Calculated properties

Task: estimate the SCAN result for LiV₃O₈ (lithium trivanadate) (P2₁/m).
Answer: formation energy from the elements -2.54 eV atom⁻¹

Experimentally, SrBi2Nb2O9 (Cmc21) has a = 25, b = 5.506, c = 5.506 Å (diffraction, on the paper's own axes).
Task: estimate the BEEF-vdW result for SrBi₂Nb₂O₉ (strontium bismuth niobium oxide) (Cmc2₁).
Answer: cell parameter a 25.349 Å, unit-cell edge length b 5.655 Å and c-axis length 5.708 Å

Task: estimate the hybrid DFT (HSE06) result for orthorhombic potassium cyanide (Pmmn).
Answer: calculated energy gap 6.98 eV

Task: estimate the DFT (LDA) result for forsterite (Mg2SiO4) (Pnma).
Answer: elastic stiffness coefficient c33 338 GPa, elastic stiffness coefficient c44 82.8 GPa and elastic stiffness coefficient c66 70.4 GPa

Q: What does HSE06+D3 give for CrB (chromium monoboride) (Cmcm)?
A: The Cr spin magnetic moment ms is 1.16 μ_B.

Experimentally, CsGdCdSe3 (Cmcm) has a volume of 31.48 Å³/atom (153 K, diffraction).
Q: What does r²SCAN+D4 give for CsGdCdSe₃ (Cmcm)?
A: The average volume per atom is 31.9 A^3/atom.

As measured, Cu3Au (Pm-3m) has a C11 of 187 GPa (L1_2, single crystal, 298 K) and a C12 of 138.3 GPa (single crystal). As measured, Cu3Au (fcc, Fm-3m) has a Young's modulus of 114.74 GPa (polycrystal).
Q: What does SCAN give for L12 Cu₃Au?
A: The aggregate shear modulus is 55.0 GPa, the Young's modulus (isotropic average) is 149 GPa, the effective isotropic Poisson ratio is 0.350, the elastic stiffness coefficient c11 is 210 GPa, the elastic stiffness coefficient c12 is 143 GPa and the elastic stiffness coefficient c13 is 143 GPa.

Task: estimate the revPBE+D3 result for Gd2CuO4 (I4/mmm).
Answer: formation energy from the elements -2.60 eV atom⁻¹